| crystal | space group | method | result | experiment |
|---|---|---|---|---|
| magnesium molybdate | P-1, no. 2 | DFT (r2SCAN) | computed energy gap 4.70 eV | MgMoO4 (C2/m): band gap = 4.97 eV (single crystal, optical absorption edge) |
| N2Zr3 | Fddd, no. 70 | DFT (r2SCAN) | bulk modulus B 192 GPa | - |